Simulation summary

DFT (r2SCAN) gives V4CrFe (P4/mmm) an average volume per atom of 12.2 Å^3/atom. DFT (PBEsol) predicts that Hf2RuZn (P4/mmm) has an elastic tensor component C13 of 123.6 GPa, an elastic tensor component C33 of 198.5 GPa, an elastic tensor component C44 of 78.41 GPa, a ħω_p (directional average) of 3.168 eV, a free-carrier plasma energy in the ab plane of 3.066 eV and an unscreened plasma frequency along c of 3.362 eV. DFT (PBEsol) predicts that BaAl₂C₂ (barium aluminum carbide) (No. 164) has a DOS near E_F (about ±0.2 eV) of 0.298 states/eV per atom, a G_H of 83.27 GPa, a VRH-averaged elastic modulus E of 200.0 GPa, an elastic tensor component C11 of 219.7 GPa, an elastic tensor component C12 of 52.31 GPa and an elastic tensor component C13 of 50.92 GPa. vdW-DF2 gives Pb₂Sn₃HgS₆ (lead tin mercury sulfide) (No. 8) an average volume per atom of 29.1 Å^3/atom. DFT-LDA gives V3Cu (Cmmm) a compression modulus of 203 GPa. rVV10 gives S (No. 67) (at 1 GPa) an average volume per atom of 23.2 Å^3/atom. In experiments on S (Fddd) at ambient pressure, the volume is 25.52 Å³/atom (diffraction). DFT (r2SCAN) predicts that the Ta-Al-Co compound Ta₂Al₅Co (No. 65) (remark: not the ground state) has a DOS near E_F (about ±0.4 eV) of 0.500 states/eV per atom, a DOS spin polarization near E_F of -27.45 %, a frequency of the highest optical mode at Γ in the computed cell of 385.9 1/cm, a maximum site-projected spin moment of 2.061 μB and a TaAl₃–TaCo₃ mixing energy (I4/mmm endmembers as reference) of 85.51 meV per atom. r²SCAN-L predicts that In4Pd4BiSb3 (P-43m) has a computed energy gap of 0.00 eV. hybrid DFT (HSE06) predicts that CdGaAsS (No. 160) has a computed energy gap of 1.42 eV. DFT (PBEsol) predicts that Sr₃VAsO₈ (No. 160) has an average volume per atom of 13.8 Å^3/atom. MACE-MPA-0 (machine-learned potential) predicts that the Ba-Mg-Zn-Ga compound BaMgZnGa₂ (No. 119) (uniaxial ε_[110] = +2%, ε_⊥ = 0) (remark: without LO-TO splitting) has a top zone-centre optical mode of 202 1/cm. hybrid DFT (HSE06) predicts that Cd3ZnSe4 (Amm2) (+1.2% shear strain between [010] and [100]) has a computed energy gap of 1.56 eV. DFT (PBEsol) predicts that PbHfO₃ (lead hafnium oxide) (No. 148) (remark: doubtful) has an extraordinary minus ordinary refractive index of -0.100. DFT (PBEsol) gives WMoPt4 (P4/mmm) (+2.4% uniaxial strain along [001]) a DOS near E_F (about ±0.2 eV) of 0.669 states/eV per atom and a uniaxial stress σ (positive in tension) of 7.580 GPa. DFT (r2SCAN) predicts that the Ta-Zn compound TaZn₂ (No. 71) (in the unit cell of TaPd₂) has an average nearest-neighbor distance ⟨d_NN⟩ of 2.734 Å and an average of the 12 shortest interatomic distances from the Zn site of 2.798 Å. SevenNet-0 (machine-learned potential) predicts that SrGaInS4 (P4/nbm) has an average volume per atom of 25.5 Å^3/atom. DFT (r2SCAN) gives YTaO4 (P2/c) (on the lattice of LaTaO4) an average nearest-neighbor distance ⟨d_NN⟩ of 2.016 Å and an average of the 8 shortest interatomic distances from the Y site of 2.525 Å. DFT (r2SCAN) gives Li2H4O2BrI (Pmm2) an average volume per atom of 14.2 Å^3/atom. PET-OMat-S (machine-learned potential) gives ordered Ta₂.₅Nb₀.₅C₂ (No. 83) a polycrystalline shear wave velocity of 2.781 km/s and an elastic Debye temperature θ_D of 402.2 K. M11 predicts that MgCaTe₂ (magnesium calcium telluride) (No. 123) has a computed energy gap of 5.46 eV. mBJ predicts that MgVO2 (C2/m) (remark: doubtful) has a harmonic average of the effective mass of holes over crystal directions of 3.748 mₑ. DFT (r2SCAN) predicts that Na3ClBr2 (P-3m1) has a harmonic average of the effective mass of holes over crystal directions of 1.178 mₑ. DFT (PBEsol) predicts that CaAg₂S₄ (calcium silver sulfide) (No. 88) has an elastic tensor component C44 of 16.94 GPa, a ν_VRH of 0.372, a longitudinal sound velocity v_l (polycrystalline) of 4.176 km/s, a polycrystalline shear wave velocity of 1.887 km/s and an elastic Debye temperature θ_D of 231.4 K. AM05 predicts that Ti₃AlN₂ (titanium aluminum nitride) (No. 194) (in the unit cell of Ti₃GaN₂) has a DOS near E_F (about ±0.4 eV) of 0.448 states/eV per atom.